TiTaVN3 (space group Imm2) by PET-OMat-S (machine-learned potential) → wavenumber of the lowest-lying optical phonon at the Brillouin zone centre (negative if imaginary) -103.1 cm⁻¹
wurtzite gallium nitride (space group P6₃mc, hexagonal), under uniaxial strain of -1.5% in the [0001] direction, other dimensions fixed by GGA-PBEsol → low-frequency dielectric constant 10.2; vs observed: unstrained GaN (wurtzite, P63mc): static permittivity 9
SiS2-type beryllium chloride by r2SCAN+D3(BJ) → effective mass of electrons 0.62 m_0
ordered InSe₀.₅S₀.₅ (space group P-3m1, trigonal) by r2SCAN+rVV10 → single-crystal elastic constant C33 35.93 GPa, single-crystal elastic constant C44 9.84 GPa, ν (Hill average) 0.271
VSbO₃ (space group P4mm, tetragonal) by DFT-LDA (remark: not the ground state) → net magnetization 0.00 μB per atom
ordered Mg₀.₇₅Hg₀.₂₅O (space group P2/m, monoclinic) by SevenNet-0 (machine-learned potential) → E_form -1.99 eV atom⁻¹
ScMnCo (space group Imma, orthorhombic), shear strain of +2.25% between the [010] and [001] directions by GGA-PBEsol (remark: not the ground state) → mean nearest-neighbour distance 2.475 Å, smallest first-neighbour distance of manganese 2.276 Å, longest Mn bond length in the first coordination shell 2.446 Å
face-centered cubic aluminum, (001)-plane biaxial strain: +1% by MACE-MPA-0 (machine-learned potential) → atomic volume 16.6 Å³ per atom; vs observed: unstrained Al (Fm-3m): volume 16.60 Å³/atom (diffraction)
Ag9InSn2 (space group P2) by GGA-PBE → calculated E_g 0.00 eV
ordered Mg₀.₅Zn₀.₅O (space group P4/mmm, tetragonal), (001)-plane biaxial strain: +3% by rigid-ion Morse (force field) → atomic volume 9.7 Å³ per atom
ordered Mg₀.₅Cd₀.₅Se (space group P3m1, trigonal), (11-20)-plane biaxial strain: +0.75% by GGA-PBE → (11-20) out-of-plane strain -0.747 %
Zr₂CO (space group P4/mmm, tetragonal) by GGA-PBEsol (remark: doubtful: it includes the strain energy of another functional's geometry) → E − E(R-3m ordering) 81.03 meV per atom